When Sr4SbAs (space group P4/mmm) is calculated with AM05, the D(E) averaged from about 0.2 eV below to about 0.2 eV above E_F is 0.774 states/eV per atom. When ordered CaS0.5Se0.5 (space group R-3m, rhombohedral) is calculated with OFR2, the volume per atom is 24 Å³ per atom. We ran HSE06 on RhZnSn (space group F-43m, cubic) and found that its volume per atom is 19 Å³ per atom. We ran PET-MAD-S 1.6 (machine-learned potential) on Rb2ZnGeSe4 (space group I-42m) (-3% biaxial strain in the (100) plane) and found that its volume per atom is 27 Å³ per atom. When ordered Zn0.25Hg0.75S (space group Amm2, orthorhombic) is calculated with HSE06, the computed min. direct gap is 0.991 eV. When BaSr3O8 (space group Immm) is calculated with r2SCAN+D3(BJ), the harmonic average of the effective mass of holes over crystal directions is 2.571 mₑ. We ran PBEsol on Ti2CoH2 (space group I4/mmm, tetragonal) and found that its lowest optical-branch frequency at the BZ center (negative for an imaginary mode) is 193.4 cm⁻¹. When SrCaMgS3 (space group C2/c, monoclinic) (in the unit cell of SrCaMgSe3) is calculated with HSE06, the computed min. direct gap is 3.450 eV. We ran PBEsol on ordered Ca2Se0.5S2.5 (space group Cm, monoclinic) and found that its bulk modulus B is 50 GPa. In experiments on RuGa3 (P42/mnm), the volume is 17.56 Å³/atom (diffraction). When RuGa3 (space group P42/mnm, tetragonal) is calculated with r²SCAN, the volume per atom is 18 Å³ per atom. When KInO2 (space group P63/mmc, hexagonal) is calculated with PBEsol, the electron band mass is 0.31 mₑ. When ordered Mo0.5W0.5GeSi (space group Cmmm, orthorhombic) is calculated with HSE06 (remark: doubtful: it includes the strain energy of another functional's geometry), the formation enthalpy is -0.2 eV/atom. We ran r2SCAN+SOC on Nb2IrPt5 (space group I4/mmm, tetragonal) and found that its volume per atom is 16 Å³ per atom. We ran PET-OMAD-S (machine-learned potential) on ordered Ga0.6Al0.4P0.4Sb0.6 (space group R3m, rhombohedral) (under biaxial strain of +1% in the (0001) plane) and found that its E_strained − E_unstrained is 1.968 meV/atom and its average in-plane stress (σ_xx + σ_yy)/2 (tensile > 0) is 1.258 GPa. We ran vdW-DF2 on Sr3GeO4 (space group Amm2, orthorhombic) and found that its formation enthalpy is -2.8 eV/atom. We ran PET-OMat-S (machine-learned potential) on BaGa2Sb (space group P4mm, tetragonal) and found that its lowest optical-branch frequency at the BZ center (negative for an imaginary mode) is 67.44 cm⁻¹. In the lab, AuBr3 (P21/c) shows a volume of 30.66 Å³/atom (diffraction). We ran vdW-DF3-opt2 on AuBr3 (space group R-3m) and found that its volume per atom is 30 Å³ per atom. We ran PBEsol on HfCu2In (space group Fm-3m, cubic) and found that its D(E) averaged from about 0.2 eV below to about 0.2 eV above E_F is 0.323 states/eV per atom, its average v_F is 7.277 10⁵ m/s, its intraband plasma frequency ω_p (isotropic average) is 5.494 eV and its (ρλ)_avg over directions is 12.28 10⁻¹⁶ Ω m². We ran HSE06 on La2ZnNiO6 (space group R-3, rhombohedral) and found that its calculated density is 7.210 g/cm³, its mean NN distance is 1.993 Å, its lattice parameter a is 5.504 Å, its length of lattice vector c is 13.11 Å and its mean bond length between the Ni site and its 6 nearest neighbours is 1.863 Å. When SrCuInSe3 (space group P21/m) is calculated with PBEsol+U, the computed energy band gap is 0.4 eV. We ran LDA on AgCuO2 (space group Pmmm) and found that its D(E) averaged from about 0.2 eV below to about 0.2 eV above E_F is 0.485 states/eV per atom and its average v_F is 3.369 10⁵ m/s. We ran LDA on Ni5In (space group Cmmm) (remark: doubtful: it includes the strain energy of another functional's geometry) and found that its formation enthalpy is 0.0 eV/atom. We ran r2SCAN+D3(BJ)-ATM on LiAgIn2S4 (space group I-4) (on the lattice of LiAgGa2S4) and found that its lowest optical-branch frequency at the BZ center (negative for an imaginary mode) is 20.21 cm⁻¹, its direction-averaged optical dielectric constant is 5.631, its long-wavelength index of refraction (isotropic average) is 2.373 and its birefringence Δn (n_e − n_o) is -0.044. We ran r²SCAN on In5AlSb6 (space group P-4m2, tetragonal) and found that its lowest optical-branch frequency at the BZ center (negative for an imaginary mode) is 33.05 cm⁻¹, its mean phonon thermal conductivity κ_ph at a temperature of 300 K is 10.70 W/(m K), its phonon thermal conductivity perpendicular to the c-axis at 300 K is 11.84 W/(m K) and its isotopically pure lattice thermal conductivity κ_pure at 300 K, averaged over x, y and z is 10.76 W/(m K).